Task: estimate the PBEsol result for barium manganese arsenide (I4/mmm, tetragonal).
Answer: D(E) averaged from about 0.2 eV below to about 0.2 eV above E_F 0.215 states/eV per atom and largest single-site spin moment (m_max) 3.202 Bohr magnetons
In experiments on it, the ordered moment is 3.88 μB (tetragonal ThCr2Si2-type, for Mn, 10 K, neutron powder diffraction).

Q: What does PET-OMat-S (machine-learned potential) give for Fe7Si (I4/mmm, tetragonal)?
A: The V/N is 11.2 Å³/atom.

Task: estimate the r²SCAN result for Hg4Mg3Se2Te5 (R3m, rhombohedral) (-0.8% uniaxial strain along [0001]).
Answer: calculated E_g 0.20 eV

Q: What does LDA give for SnGa5Fe10 (Immm, orthorhombic)?
A: The calculated E_g is 0.00 eV.

Task: estimate the LDA result for Si (C2/m) (+2.4% biaxial strain in the (010) plane) (remark: without LO-TO splitting).
Answer: highest-frequency Γ mode without LO–TO splitting 518 1/cm
In the lab, unstrained Si (diamond cubic, Fd-3m) shows a highest zone-centre phonon of 520 cm⁻¹ (single crystal, micro-Raman).

Q: What does HISS give for V7PdGe4 (P-3m1, trigonal) (on the lattice of PdNi7Ge4)?
A: The D(E) averaged from about 0.4 eV below to about 0.4 eV above E_F is 0.607 states/eV per atom.

Task: estimate the rVV10+SOC result for UNTe (P4/nmm, tetragonal) (remark: doubtful).
Answer: calculated E_g 0.00 eV

Task: estimate the HSE06 result for Ru2Ba2AsPF2 (Imma, orthorhombic).
Answer: calculated E_g 0.00 eV

Q: What does r2SCAN+SOC give for BiAuSr (P4/nmm, tetragonal)?
A: The calculated E_g is 0.00 eV.

Task: estimate the SevenNet-0+D3(BJ) (machine-learned potential) result for SbAlO3 (R3m).
Answer: heat of formation -2.17 eV atom⁻¹

Task: estimate the r²SCAN result for Pt3Fe8Mn (Pmmm, orthorhombic) (remark: not the ground state; doubtful: it relaxed to a cell whose proportions differ from the given one's by over 8%).
Answer: V/N 13.3 Å³/atom

Q: What does PET-MAD-S 1.6 (machine-learned potential) give for AgPt (R-3m, rhombohedral) (at 5 GPa)?
A: The V/N is 15.6 Å³/atom.

Q: What does TASK give for Al2Se5 (C2/m, monoclinic) (at 3 GPa)?
A: The calculated E_g is 1.99 eV.

Task: estimate the TPSS result for K2NiF4-type calcium orthogermanate.
Answer: V/N 12.0 Å³/atom
When Ca2GeO4 (Pnma) is measured, the volume is 14.46 Å³/atom (295 K, diffraction).

Q: What does PBEsol give for TaIr3 (Pmmn)?
A: The D(E) averaged from about 0.4 eV below to about 0.4 eV above E_F is 0.606 states/eV per atom, the VRH shear modulus G is 198.4 GPa, the Young's modulus (Voigt–Reuss–Hill average) is 500.6 GPa, the maximum zone-centre phonon frequency ω_max of the modelled cell is 197.9 1/cm, the VRH Poisson's ratio is 0.262 and the isotropic aggregate V_P is 5.360 km s⁻¹.

Task: estimate the PBEsol result for ZrGeO4 (P4/nbm) (-1% biaxial strain in the (001) plane).
Answer: V/N 10.1 Å³/atom
As measured, unstrained ZrGeO4 (I41/a) has a volume of 10.41 Å³/atom (diffraction).